Simulation summary

TaRuCoGa [F-43m], -2% biaxial strain in the (111) plane
functional: LDA (VWN)
net moment: 0.16 μB/atom

BaTiS<sub>3</sub> (barium titanium sulfide) [Pm-3m, no. 221]
functional: HISS
volume: 21.9 Å³/atom
observed: BaTiS3 (P63/mmc): volume 22.92 Å³/atom (diffraction)

In2Ga2BAs5 [R3m], -4.5% biaxial strain in the (0001) plane
functional: MACE-MPA-0 (machine-learned potential)
energy relative to the unstrained cell: 39.33 meV/atom
mean in-plane stress, positive in tension: -5.865 GPa

InAl3N3As [Cm], on the lattice of InAl3N3P
functional: DFT (r2SCAN)
bulk modulus: 106 GPa

CuCdAlTe3 [Cm]
functional: DFT-PBEsol
hole mass (harmonic mean over directions): 0.189 m_e
shear modulus (Hill average): 20.34 GPa
Young's modulus (Hill average): 53.83 GPa
Poisson's ratio (Hill average): 0.324
longitudinal speed of sound in a polycrystal: 3.746 km/s

PbSiGe2 [Pmm2], +1.5% biaxial strain in the (001) plane, other dimensions held
functional: DFT-PBEsol
density of states within about 0.2 eV of the Fermi level: 0.137 states/eV per atom
energy relative to the unstrained cell: 4.481 meV/atom
mean in-plane stress, positive in tension: 1.767 GPa

Fe6SiGe [P4/mmm], spins alternating (100) planes
functional: DFT-PBEsol
net moment: 0.11 μB/atom

AgScSe<sub>2</sub> [R-3m, no. 166]
functional: rVV10
energy of formation: -1.03 eV/atom

CdBr<sub>2</sub> (cadmium bromide), two-dimensional crystal, on the lattice of CdCl2
functional: HSE06@PBE
electron affinity: 3.34 eV

Ce<sub>2</sub>FeGe<sub>4</sub> [Amm2, no. 38], -1% uniaxial strain along [100]
functional: DFT (r2SCAN)
density of states within about 0.2 eV of the Fermi level: 1.049 states/eV per atom
spin polarisation near the Fermi level: 24.17 %
largest spin moment on one atom: 1.788 μB

Au<sub>3</sub>Co [I4/mmm, no. 139]
functional: DFT-PBEsol
remark: not the ground state
density of states within about 0.2 eV of the Fermi level: 1.255 states/eV per atom
mean Fermi velocity: 2.384 10⁵ m/s
spin polarisation near the Fermi level: -75.89 %
largest spin moment on one atom: 1.768 μB
magnetocrystalline anisotropy (positive for an easy axis): 0.057 meV/atom
magnetocrystalline anisotropy per volume (positive for an easy axis): 0.585 MJ/m³

C<sub>6</sub>H<sub>9</sub>N<sub>3</sub>S<sub>2</sub> [P2<sub>1</sub>, no. 4], -1.2% biaxial strain in the (001) plane
functional: r2SCAN+D3(BJ)
remark: doubtful
hole mass (harmonic mean over directions): 8.221 m_e

AuPd4In [Cmmm]
functional: DFT-PBEsol
lowest optical phonon at the zone centre (negative if imaginary): 102.3 cm⁻¹

Nb2SSeTe2 [#156], P3m1 atomic arrangement with 10% mixed pairs
functional: rVV10
energy of formation: -0.66 eV/atom

AgIn<sub>2</sub>NaTe<sub>4</sub> [I-42m, no. 121]
functional: PET-OMat-S+D3(BJ) (machine-learned potential)
volume: 35.3 Å³/atom

GaRu<sub>4</sub> [I4/m, no. 87]
functional: DFT-PBEsol
volume: 13.5 Å³/atom

Ag<sub>3</sub>NiO<sub>6</sub> [Cmmm, no. 65], on the lattice of NiCu3O6
functional: PBEsol+SOC
density of states within about 0.2 eV of the Fermi level: 0.666 states/eV per atom

AuGe4GaSb4 [P2], at 3 GPa
functional: DFT-PBEsol
lattice constant a: 6.236 Å
lattice constant b: 6.000 Å
lattice constant c: 6.138 Å
density: 8.046 g/cm³
mean distance to the nearest neighbour: 2.670 Å
mean distance from the Ga site to its 8 nearest neighbours: 2.804 Å

In<sub>4</sub>NSb<sub>3</sub> [R3m, no. 160], at 1.5 GPa
functional: GAM
theoretical band gap: 0.00 eV

C<sub>3</sub>TaTi<sub>3</sub> [Cmcm, no. 63]
functional: hybrid DFT (HSE06)
volume: 11.5 Å³/atom

Au<sub>6</sub>CdSb [Pmm2, no. 25]
functional: DFT-PBEsol
energy of formation: -0.05 eV/atom

ordered AlTe<sub>0.5</sub>Se<sub>0.5</sub> [P6<sub>3</sub>mc, no. 186]
functional: HSE06+D3
theoretical smallest direct gap: 2.264 eV

Nb2ReSe8Sn [Cm], uniaxial [010] strain of +0.75%
functional: r2SCAN+rVV10
remark: doubtful: the average over energy may be far from the value at the Fermi level itself, and can even change the other way
density of states within about 0.4 eV of the Fermi level: 0.338 states/eV per atom

BeMnS2 [I-42d]
functional: mBEEF
theoretical smallest direct gap: 3.041 eV

BaCoLa<sub>2</sub> [R-3m, no. 166]
functional: DFT (r2SCAN)
volume: 37.6 Å³/atom

Mo2Pt2Se5Te3 [P3m1]
functional: optB88-vdW
remark: doubtful: the average over energy may be far from the value at the Fermi level itself, and can even change the other way
density of states within about 0.4 eV of the Fermi level: 0.603 states/eV per atom

Mo<sub>3</sub>S<sub>4</sub>Se<sub>2</sub> [Cm, no. 8], +1.5% biaxial strain in the (001) plane
functional: PBEsol+DMFT
largest lasting moment of a d shell in the paramagnet: 0.014 μB
largest instantaneous moment of a d shell: 1.735 μB

CN<sub>3</sub>Ti<sub>2</sub>Zr<sub>2</sub> [R3m, no. 160], +1.2% uniaxial strain along [0001]
functional: CHGNet 0.3.0 (machine-learned potential)
volume: 11.2 Å³/atom

C<sub>6</sub>H<sub>6</sub>AlIO<sub>2</sub> [P-1, no. 2]
functional: r2SCAN+D3(BJ)
theoretical band gap: 3.24 eV

ordered Rb<sub>0.5</sub>K<sub>0.5</sub>P<sub>3</sub> [P4/nbm, no. 125]
functional: DFT (LDA)
remark: doubtful: it includes the strain energy of another functional's geometry
energy of formation: 0.20 eV/atom

P<sub>4</sub>Te<sub>3</sub> [R-3m, no. 166]
functional: rev-vdW-DF2
energy of formation: 0.18 eV/atom

MoC (molybdenum monocarbide) [P6<sub>3</sub>/mmc, no. 194], on the lattice of MoN
functional: hybrid DFT (HSE06)
elastic Debye temperature: 801.8 K
observed: unstrained MoC (phase not stated): Debye temperature 620 K